Crystal & Symmetry & Case & Theory & Remark & Result & experiment \\
\hline
Sn$_2$Pd$_3$Mg$_2$ & R3m, #160 & - & HSE & - & density of states N(E) averaged over approximately E$_F$ ± 0.2 eV 0.328 states/eV per atom & - \\
MoSi2-type AlAu$_2$ & I4/mmm, #139 & +0.8% uniaxial strain along [110] & r2SCAN+D3(BJ)-ATM & - & density of states N(E) averaged over approximately E$_F$ ± 0.2 eV 0.226 states/eV per atom; mean magnitude of the group velocity on the Fermi surface 12.21 10⁵ m/s; total energy per atom referenced to zero strain 0.366 meV atom⁻¹; uniaxial stress (tension positive) 0.911 GPa & - \\
ZnPt$_2$Sc & I4/mmm, #139 & - & LDA & - & density of states N(E) averaged over approximately E$_F$ ± 0.2 eV 0.281 states/eV per atom; mean magnitude of the group velocity on the Fermi surface 7.518 10⁵ m/s & - \\
BaMgCuAs2 & I-4m2 & - & GGA-PBEsol & - & density of states N(E) averaged over approximately E$_F$ ± 0.2 eV 0.453 states/eV per atom; Hill shear modulus 27.26 GPa; Young's modulus E in the Hill approximation 70.10 GPa; second-order elastic constant C$_{11}$ 107.9 GPa; second-order elastic constant C$_{12}$ 29.48 GPa; second-order elastic constant C$_{13}$ 43.59 GPa & - \\
Ru$_2$CaP$_2$ & I4/mmm, #139 & on the lattice of CaCo2P2 & LDA & - & density of states N(E) averaged over approximately E$_F$ ± 0.2 eV 0.361 states/eV per atom & - \\
ThSi2-type YSi$_2$ & I4$_1$/amd, #141 & - & HISS & - & density of states N(E) averaged over approximately E$_F$ ± 0.2 eV 0.262 states/eV per atom & - \\
InCu$_4$Mg & F$\bar{4}$3m, #216 & - & revTPSS & - & density of states N(E) averaged over approximately E$_F$ ± 0.2 eV 0.455 states/eV per atom & - \\
Cu$_3$Mo & Pmmm, #47 & - & LDA & doubtful & density of states N(E) averaged over approximately E$_F$ ± 0.2 eV 0.629 states/eV per atom & - \\
PtCoO2 & R-3m & +2.4% biaxial strain in the (0001) plane & SCAN & doubtful: the average over energy may be far from the value at the Fermi level itself, and can even change the other way & density of states N(E) averaged over approximately E$_F$ ± 0.2 eV 0.112 states/eV per atom & - \\
Pb$_3$HgS$_3$Se & Pmmm, #47 & - & HSEsol & - & density of states N(E) averaged over approximately E$_F$ ± 0.2 eV 0.035 states/eV per atom & - \\
Sr2ZnSi & Amm2 & - & LDA & - & density of states N(E) averaged over approximately E$_F$ ± 0.2 eV 0.651 states/eV per atom; mean magnitude of the group velocity on the Fermi surface 2.193 10⁵ m/s & - \\
L10 PtFe & - & - & HSE & - & density of states N(E) averaged over approximately E$_F$ ± 0.2 eV 0.414 states/eV per atom; spin polarisation of the electronic states near the Fermi level -48.10 %; largest atomic spin magnetic moment 3.494 μB & ordered moment = 2.8 μB (for Fe, by neutron diffraction, on a bulk sample) \\